Simulation summary

Within r2SCAN, Fe₄GaTi₅(101) (P4/mmm, tetragonal) (8.6 Å thick film) is found to have a density of states within about 0.2 eV of the Fermi level of 0.691 states/eV per atom. Within HSE06, CoGe₂Zr₃(100) (Pnma, orthorhombic) (5.3 Å thick film) is found to have a density of states within about 0.2 eV of the Fermi level of 0.583 states/eV per atom. ZrPd3 (I4/mmm) was studied in EAM (force field), where its volume equals 17.1 Å³ per atom. In experiments on ZrPd3 (P63/mmc), the volume is 15.74 Å³/atom (diffraction). H₂INa₃(100) (Immm, orthorhombic) (8.6 Å thick film) was studied in WC, where its calculated band gap equals 3.71 eV. A La substitutional on Zr in C15 Co₂Zr (1 in every 8 substituted) was studied in HISS, where its density of states within about 0.4 eV of the Fermi level equals 0.656 states/eV per atom. Within rVV10, a neutral native Hf interstitial in HfS₂Se₂Zr (P2/m, monoclinic) (supercell of 24 atoms) is found to have a calculated widest gap near the Fermi level of 0.212 eV and a calculated gap between filled and empty levels of 0.000 eV. InTa₃(110) (P4/mmm, tetragonal) (12.1 Å thick film) was studied in r2SCAN+D3(BJ), where its calculated band gap equals 0.00 eV. InLa₅O₁₂Sc₂ (P1, triclinic) was studied in HSE06, where its energy of mixing from In3ScO6 and La3ScO6 in the R-3 structure equals 23.84 meV/atom. The (001) surface of UPO4Cl (Cmcm) (3.5 Å film) was studied in MS-PBEl, where its ionization potential equals 5.19 eV. AlPtRuZn(110) (F-43m, cubic) (8.5 Å thick film) was studied in rev-vdW-DF2, where its work function equals 5.06 eV. A Ga substitutional on In in AgInSe₂ (R-3m, rhombohedral) (1 in every 7 substituted) was studied in AM05, where its density of states within about 0.4 eV of the Fermi level equals 0.341 states/eV per atom. A Cd substitutional on Ge in thortveitite-type Ge₂In₂O₇ (C2/m, monoclinic) (1 in every 6 substituted) was studied in PBEsol, where its net spin moment of the cell equals 2 μB and its largest spin moment on one atom equals 0.515 μB. Ag substituting for Ti (8-fold site) in Ti5Si3 (P63/mcm) (1 in 30) was studied in r2SCAN, where its substitution energy equals 2.66 eV. Within r2SCAN+SOC, an Au substitutional on Zr (12-fold site) in Te₄Zr₅ (I4/m, tetragonal) (1 in every 15 substituted) is found to have a density of states within about 0.4 eV of the Fermi level of 0.548 states/eV per atom. Within PBEsol, the (110) surface of TiNbSi4 (F222) (4.1 Å film) is found to have a work function of 4.20 eV. Within PBEsol, ordered Sc₀.₂In₀.₈N (Cm, monoclinic) is found to have a mean electron effective mass of 0.13 electron masses.